triclinic C18H16Cl2N4Pd (P-1), at 1 gigapascals by rVV10 (remark: doubtful) -> electron band mass 8.91 mₑ
SrCF (C2/m), -4.5% biaxial strain in the (001) plane by DFT-PBEsol -> cell volume per atom 16.5 A^3/atom
rhombohedral Al3 Ga1 Mg2 O8 (R3m) by mBJ -> theoretical lowest direct bandgap 5.794 eV
Ti5Cu4Pt (P4/mmm) by DFT-PBEsol -> formation energy per atom -0.22 eV atom⁻¹
cubic Ag2 Hf1 O6 Se1 (Fm-3m) by DFT (r2SCAN) -> theoretical lowest direct bandgap 1.802 eV
hexagonal Ru1 Si1 Zr1 (P-62m), shear strain of +1.2% between the [1-100] and [0001] directions by DFT (LDA) -> mean density of states in a window of roughly ±0.2 eV centred on E_F 0.472 states/eV per atom
monoclinic Hg1 Mg1 Sn2 Te4 (P2/m) by PET-MAD-S 1.6 (machine-learned potential) -> cell volume per atom 30.0 A^3/atom
Mo4IrCoSi2 (P-4m2) by v2-sregTM -> magnetic moment 0.18 μ_B/atom
Ba3In2Se6 (I4/mmm) by MACE-MPA-0 (machine-learned potential) (remark: without LO-TO splitting) -> top zone-centre optical mode 230 cm^-1
Zr2Nb2B3 (C2/m) by PET-OMat-S (machine-learned potential) -> formation energy per atom -0.43 eV atom⁻¹
rhombohedral Ga2Se3 (gallium(III) selenide) (R-3) by DFT (r2SCAN) -> mean density of states in a window of roughly ±0.2 eV centred on E_F 0.141 states/eV per atom
triclinic C9H9ClN2O2 (P-1), (001) plane strained biaxially by +0.8% by r²SCAN+D3(BJ)-ATM -> hole effective mass (harmonic mean over directions) 2.752 mₑ, energy difference ΔE with respect to the unstrained lattice 0.061 meV atom⁻¹, average in-plane stress (σ_xx + σ_yy)/2 (tensile > 0) 0.112 GPa
rhombohedral In3 Ir1 O6 (R-3) by B3PW91 -> theoretical band-gap energy 1.51 eV
triclinic In2 O11 Si4 (P-1) by r²SCAN+D3(BJ) (remark: doubtful) -> hole effective mass (harmonic mean over directions) 6.614 mₑ
Ga5As2Sb3 (R-3m) by PET-OMAD-S (machine-learned potential) -> formation energy per atom 0.00 eV atom⁻¹
monoclinic Se4 Te1 Zr1 (C2/m) by evGW0@r²SCAN -> theoretical band-gap energy 1.07 eV
triclinic As3 Cd1 In2 P1 Sn1 (P1) by SOGGA11 (remark: doubtful: it includes the strain energy of another functional's geometry) -> formation energy per atom -0.11 eV atom⁻¹
monoclinic Cs1 H2 O8 P2 Sc1 (P2_1/c) by DFT-PBEsol -> theoretical band-gap energy 5.08 eV
tetragonal Gd3 Hf1 O1 (P-4m2) by HSEsol -> cell volume per atom 22.8 A^3/atom
KCu4S3 (P4/mmm), +2% biaxial strain in the (001) plane by optB88-vdW -> mean density of states in a window of roughly ±0.2 eV centred on E_F 0.505 states/eV per atom
triclinic Au3 Co4 Cu1 Ni2 Pt6 (P1) by hybrid DFT (HSE06) -> magnetic moment 0.71 μ_B/atom
C2H6Hg (P21/c) by HSE06+D3(BJ) -> theoretical band-gap energy 5.07 eV
PdS (P63/mmc), +2% biaxial strain in the (0001) plane by DFT-PBEsol -> perpendicular strain ε_⊥ along the (0001) normal -1.997 %
hexagonal ScSb (scandium antimonide) (P6_3/mmc), initialized in the NiAs-type phase by SevenNet-0 (machine-learned potential) -> bulk modulus 56 GPa; vs experiment: ScSb (Fm-3m): bulk modulus 58 GPa (powder, synchrotron X-ray diffraction under pressure)
tetragonal Co1 Pd5 Si3 (I-4m2) by DFT-PBEsol -> elastic tensor component C33 297.4 GPa, elastic tensor component C44 45.87 GPa, ν_H 0.359, polycrystalline longitudinal sound velocity 5.538 km s⁻¹, polycrystalline transverse sound velocity 2.600 km s⁻¹, Debye temperature from elastic constants 357.6 K
orthorhombic Ca1 Cd1 (Pnma) by r²SCAN+D4 -> cell volume per atom 29.4 A^3/atom
tetragonal La2 Pd3 Sb4 Zn1 (P-4m2) by DFT (r2SCAN) -> cell volume per atom 23.2 A^3/atom
CO2 (Pbcn) by r²SCAN+rVV10 (remark: doubtful: it includes the strain energy of another functional's geometry) -> structural energy difference relative to the Pa-3 form 14.93 meV atom⁻¹
tetragonal Ag1 Bi1 Se2 (P-42_1m) by DFT (LDA) (remark: doubtful: it includes the strain energy of another functional's geometry) -> formation energy per atom -0.18 eV atom⁻¹; vs experiment: Ag1 Bi1 Se2 (P-3m1): formation enthalpy -94.1 kJ/mol (298 K, EMF)
monoclinic Ag1 Al1 Ge1 O4 (C2) by hybrid DFT (HSE06) -> formation energy per atom -1.91 eV atom⁻¹
Co2PtNi2Al3 (Pmm2) by DFT-PBEsol -> cell volume per atom 11.8 A^3/atom
monoclinic Ba1 F1 Sb1 Te2 (P2_1/c) by r²SCAN+D3(BJ) -> electron band mass 0.36 mₑ